lanthanum fluoride LaF₃ (Pm3̄m, cubic) | GW (G0W0@PBE) (remark: doubtful) | calculated band gap Eg 9.90 eV [experiment: LaF3 (P-3c1): band gap = 11.2 eV (at an unstated temperature)]
magnesium lead nitride MgPbN₂ (R3̄m, rhombohedral) | DFT-r2SCAN (remark: doubtful: it includes the strain energy of another functional's geometry) | formation energy per atom 0.11 eV per atom
InGaN2 (P3m1) | DFT-r2SCAN | calculated band gap Eg 0.67 eV [experiment: In0.5Ga0.5N (alloy, wurtzite, P63mc): band gap = 1.75 eV (film, 295 K, optical absorption)]
Ca3ZrTi2O9 (P4/mmm) | DFT-PBEsol | formation energy per atom -3.19 eV per atom
delta-AuSn (P63/mmc) | MACE-MPA-0 (machine-learned potential) | bulk modulus B0 73 GPa
La2SbO2 (I4/mmm), on the lattice of La2BiO2 | DFT-r2SCAN | calculated band gap Eg 0.00 eV [experiment: La2SbO2 (anti-ThCr2Si2 type tetragonal, I4/mmm): band gap = 0.17 eV (film, optical absorption)]
scandium indium gallium oxide Sc₂InGaO₆ (P3̄m1, trigonal) | SevenNet-l3i5 (machine-learned potential) (remark: without LO-TO splitting) | highest optical phonon frequency at Γ 599 cm⁻¹
ZnSnBr6, sheet, on the lattice of ZnGeBr6 | DFT-PBEsol | E_vac − E_VBM 6.92 eV
cesium molybdenum selenide CsMo₂Se₆ (Fd3̄m, cubic) | DFT-PBE | density of electronic states g(E) within roughly 0.4 eV on either side of the Fermi level 0.817 states/eV per atom
Cu2P2Se7 (C2/m) | MACE-MPA-0 (machine-learned potential) (remark: without LO-TO splitting) | highest optical phonon frequency at Γ 283 cm⁻¹
4H-Ge, -1.2% biaxial strain in the (0001) plane | RPBE | E_strained − E_unstrained 3.272 meV per atom | mean in-plane normal stress in the tension-positive convention -1.637 GPa
B2 AlRu, on the lattice of RuGa | PET-MAD-S 1.6 (machine-learned potential) | bulk modulus B0 185 GPa [experiment: unstrained AlRu (Pm-3m): bulk modulus = 208 GPa (polycrystal, experimental column of Table 8)]
Ti₆SeS₅ (P6̄m2, hexagonal) | DFT-PBEsol | calculated band gap Eg 0.00 eV
indium nitride InN (P6₃/mmc, hexagonal) | SevenNet-l3i5 (machine-learned potential) | bulk modulus B0 175 GPa [experiment: InN (wurtzite, P63mc): bulk modulus = 139 GPa (from measured elastic constants)]
In2NAs (R3m) | PET-OMat-S (machine-learned potential) | atomic volume 22.3 Å3/atom
ZrSi₃C₄ (P3m1, trigonal) | SevenNet-0 (machine-learned potential) | polycrystalline shear modulus in the Voigt-Reuss-Hill approximation 63.34 GPa | VRH Young's modulus 171.8 GPa | elastic tensor component C11 332.2 GPa | elastic tensor component C12 130.1 GPa | elastic tensor component C13 128.5 GPa | elastic tensor component C33 354.9 GPa
barium iridium manganese oxide Ba₂IrMnO₆ (I4/mmm, tetragonal) | PBE+U | maximum local spin moment 4.540 μ_B
nickel germanide Ni₂Ge (P6₃/mmc, hexagonal), at 6 GPa | DFT-PBE | calculated band gap Eg 0.00 eV
L10 FeNi (P4/mmm, tetragonal), +0.8% uniaxial strain along [001] | DFT-PBE | total magnetic moment per atom 1.63 μ_B/atom [experiment: unstrained Fe0.5Ni0.5 (alloy, Fm-3m): saturation moment per atom = 1.69 μB (experimental value quoted from Swartzendruber et al.)]
Ga3AlPAs3 (Amm2) | DFT (LDA) | atomic volume 21.6 Å3/atom
VSSe (P3m1) | PBE+D3(BJ) | unit-cell parameter a 3.211 Å | cell parameter along the c axis 23.91 Å | density 5.039 g/cm^3 | average nearest-neighbor distance 2.396 Å | d_min(S–first shell) 2.329 Å | d_max from S to its first coordination shell 2.360 Å
Ga₂CuSiN₄ (P6̄m2, hexagonal) | MACE-MPA-0 (machine-learned potential) | formation energy per atom -0.22 eV per atom
Sn₂SO₅ (C2/m, monoclinic) | SCAN | formation energy per atom -1.49 eV per atom
ScGe₂GaSe₅ (P3m1, trigonal) | DFT-r2SCAN (remark: doubtful) | density of electronic states g(E) within roughly 0.2 eV on either side of the Fermi level 0.075 states/eV per atom
Ti₂Si₃C₅ (P3m1, trigonal), +1% uniaxial strain along [0001], other dimensions held | DFT-r2SCAN (remark: doubtful: it includes the strain energy of another functional's geometry) | E_strained − E_unstrained 0.004 meV per atom
intermetallic FeRuCo₂Ni₂ (Pm, monoclinic), +2% uniaxial strain along [010], other dimensions held | PET-OMat-S (machine-learned potential) | E_strained − E_unstrained 4.038 meV per atom | stress along the uniaxial loading direction (positive for tension) 5.534 GPa
intermetallic TiIr₂Al (P4/mmm, tetragonal), on the lattice of TiCo2Al | DFT-r2SCAN | elastic tensor component C44 209.8 GPa
γ-Ge3N4 (Fd-3m) | DFT-PBEsol | unit-cell parameter a 8.230 Å | density 6.529 g/cm^3 | average nearest-neighbor distance 1.924 Å | minimum nearest-neighbour distance for Ge 1.897 Å [experiment: a = 8.213 Å (γ, spinel), density = 6.57 g/cm³ (γ, spinel)]
CoNiO2 (R-3m), -1.2% biaxial strain in the (0001) plane | DFT-PBEsol | density of electronic states g(E) within roughly 0.2 eV on either side of the Fermi level 0.549 states/eV per atom | average Fermi velocity 1.599 10⁵ m/s | spin polarization around the Fermi energy -97.68 % | maximum local spin moment 2.271 μ_B | E_strained − E_unstrained 1.080 meV per atom | mean in-plane normal stress in the tension-positive convention -2.229 GPa
h-BN (P6₃/mmc, hexagonal), -1% biaxial strain in the (0001) plane | non-SCC DFTB+LJ (tight binding) (remark: doubtful) | direction-averaged hole mass mh (harmonic mean) 0.912 m_0
Sc6YN7 (R-3m) | DFT (LDA) | atomic volume 11.3 Å3/atom
rubidium nickel gallium fluoride RbNiGaF₆ (Imma, orthorhombic) | DFT-r2SCAN | total magnetic moment per atom 0.00 μ_B/atom